Within PET-OMAD-S (machine-learned potential), rhombohedral Zn7SeTe6 [R-3m, #166] is found to have a formation energy of -0.20 eV/atom.
Within optB86b-vdW, trigonal TiZr [P-3m1, #164] is found to have a volume of 19.9 Å³/atom.
Within PBE+U, GdIr4B4 [P42/n] is found to have a largest spin moment on one atom of 6.890 μB.
Within r2SCAN+D3(BJ)-ATM, SrHgPI [Pmm2] (on the lattice of SrHgPBr) is found to have a calculated smallest direct gap of 1.063 eV.
Within DFT-PBEsol, SrBaRu2O6 [P4/mmm] (-0.5% biaxial strain in the (001) plane) is found to have a lattice constant a of 3.927 Å, a lattice constant c of 7.912 Å, a density of 7.118 g/cm³, a mean distance to the nearest neighbour of 2.125 Å, a shortest distance from Sr to its first shell of neighbours of 2.740 Å and a longest distance from Sr to its first shell of neighbours of 2.777 Å.
monoclinic B3Al2Sb5 [C2, #5] was studied in PBE+D3(BJ) (remark: doubtful: it includes the strain energy of another functional's geometry), where its formation energy equals 0.32 eV/atom.
trigonal MoW2NbSe8 [P3m1, #156] was studied in PBE+D3(BJ), where its volume equals 20.1 Å³/atom.
Within Tersoff (force field), triclinic SiGe [P1, #1] (P = 10 GPa) (remark: doubtful: it relaxed to a cell whose proportions differ from the given one's by over 8%) is found to have a volume of 17.6 Å³/atom.
Within DFT-PBEsol, GaAlP2 [Cm] (-0.8% biaxial strain in the (001) plane) is found to have a lattice constant a of 12.69 Å, a lattice constant b of 3.829 Å, a lattice constant c of 6.712 Å, a density of 3.278 g/cm³, a mean distance to the nearest neighbour of 2.350 Å and a shortest distance from Ga to its first shell of neighbours of 2.346 Å.
rhombohedral Sn4S5Se3 [R3m, #160] ((0001) biaxial strain, ε∥ = +1.6%, ε⊥ = 0) was studied in HSE06@PBE, where its calculated smallest direct gap equals 1.387 eV. Experiment gives unstrained SnS1.25Se0.75 (alloy, P-3m1) an optical gap of 1.71 eV (300 K, piezoreflectance).
Within Stillinger-Weber (force field), trigonal Hg2Cd2S3Se [P3m1, #156] ((10-10)-plane biaxial strain: +1%) (remark: without LO-TO splitting) is found to have a highest zone-center phonon of 365 cm-1.
Within MACE-MPA-0 (machine-learned potential), marcasite-type OsP2 (under uniaxial strain of -2% in the [100] direction) is found to have an energy relative to the unstrained cell of 5.361 meV/atom and a uniaxial stress, positive in tension of -5.754 GPa.